DFT results

crystal & space group & case & functional & remark & highest Γ-point phonon frequency [cm-1] & lab value \\
\hline
tetragonal perovskite sodium tantalate & - & - & MACE-MPA-0+D3(BJ) (machine-learned potential) & without LO-TO splitting & 914 & - \\
GeSi$_2$C$_2$ & R3m, rhombohedral & - & GFN1-xTB (tight binding) & doubtful: it relaxed to a cell whose proportions differ from the given one's by over 8%; without LO-TO splitting & 952 & - \\
zinc-blende aluminum phosphide & F-43m, cubic & -0.8% biaxial strain in the (001) plane & PBE+D3(BJ) & without LO-TO splitting & 453 & unstrained AlP (zincblende, F-43m): zone-centre TO phonon = 54.5 meV \\
GaSc$_2$N$_3$ & P-3m1, trigonal & - & DFT (PBEsol) & without LO-TO splitting & 648 & - \\
GeTi$_3$O$_8$ & P312, trigonal & -4.5% uniaxial strain along [0001] & DFT (PBEsol) & without LO-TO splitting & 1052 & - \\
W$_4$Se$_7$Te & P3m1, trigonal & -3.6% biaxial strain in the (0001) plane & PET-MAD-S 1.6+D3(BJ) (machine-learned potential) & without LO-TO splitting & 320 & - \\
Ti$_2$N$_2$O & Cmc2$_1$, orthorhombic & - & SevenNet-0+D3(BJ) (machine-learned potential) & without LO-TO splitting & 739 & - \\
Pt$_2$As & P4/nmm, tetragonal & - & SevenNet-l3i5 (machine-learned potential) & doubtful: it relaxed to a cell whose proportions differ from the given one's by over 8%; without LO-TO splitting & 226 & - \\
cadmium chloride & R-3m, rhombohedral & - & RPBE+D3 & without LO-TO splitting & 213 & - \\
HgZnPt2F12 & P-1 & - & DFT (PBEsol) & without LO-TO splitting & 617 & - \\
indium oxychloride & - & 2D slab, +1.2% biaxial strain in its plane & DFT (PBE) & without LO-TO splitting & 562 & - \\
cinnabar-type mercury selenide & - & on the lattice of HgS & rev-vdW-DF2 & without LO-TO splitting & 203 & unstrained HgSe (F-43m): highest zone-centre phonon = 133 cm⁻¹ (90 K, Raman scattering) \\
nickel bromide & R-3m, rhombohedral & +2.4% biaxial strain in the (0001) plane, other dimensions held & r²SCAN+rVV10 & without LO-TO splitting & 213 & - \\
GaInSb$_2$ & P3m1, trigonal & - & DFT (PBE) & without LO-TO splitting & 212 & - \\
Ca$_4$PBiO & I4mm, tetragonal & +0.5% biaxial strain in the (100) plane & DFT (PBE) & without LO-TO splitting & 357 & - \\
BiAuSe$_4$ & P2/m, monoclinic & - & SevenNet-l3i5 (machine-learned potential) & without LO-TO splitting & 246 & - \\
BiPN$_2$Cl$_4$ & Cm, monoclinic & - & PET-OMat-S+D3(BJ) (machine-learned potential) & without LO-TO splitting & 966 & - \\
niobium arsenide & I4$_1$md, tetragonal & +1.5% uniaxial strain along [100] & DFT (PBE) & without LO-TO splitting & 257 & NbAs (I41md): highest zone-centre phonon = 268 cm⁻¹ (at room temperature, by Raman spectroscopy, on a single crystal) \\
RbO$_3$Cl & P2$_1$/m, monoclinic & on the lattice of KO3Cl & DFT (PBEsol) & without LO-TO splitting & 945 & - \\
HgCd$_4$Se$_5$ & I-4, tetragonal & - & Stillinger-Weber (force field) & without LO-TO splitting & 254 & - \\
BiInSc$_2$O$_6$ & Cm, monoclinic & - & SevenNet-0 (machine-learned potential) & without LO-TO splitting & 612 & - \\
fluorite PrO$_2$ & Fm-3m, cubic & at 4 GPa & PET-OMat-S (machine-learned potential) & without LO-TO splitting & 396 & - \\
GeSiO4 & Cmmm & +2.4% uniaxial strain along [001], other dimensions held & rigid-ion Morse (force field) & without LO-TO splitting & 974 & - \\
Zr4AlN3 & P63/mmc & - & PET-OMat-S (machine-learned potential) & without LO-TO splitting & 512 & - \\
MnP-type platinum monogermanide & Pnma, orthorhombic & - & DFT (PBE) & without LO-TO splitting & 242 & - \\
wurtzite BeS & P63mc & at 5 GPa & DFT (PBE) & without LO-TO splitting & 630 & - \\
RbCsGe$_2$Br$_6$ & Pm, monoclinic & - & DFT (PBEsol) & without LO-TO splitting & 220 & - \\
CsCl-type cobalt aluminide & - & -2% biaxial strain in the (001) plane & DFT (PBE) & without LO-TO splitting & 341 & - \\
As2SeTe2 & R3m & - & PET-OMat-S+D3(BJ) (machine-learned potential) & without LO-TO splitting & 226 & - \\
GaAl2P3 & Imm2 & on the lattice of GaAl2As3 & PET-MAD-S 1.6 (machine-learned potential) & without LO-TO splitting & 379 & - \\
In$_2$NiLa & Cmmm, orthorhombic & - & PET-OMat-S (machine-learned potential) & without LO-TO splitting & 229 & - \\
PtSn$_3$Se$_8$ & P-3m1, trigonal & - & rVV10 & without LO-TO splitting & 229 & - \\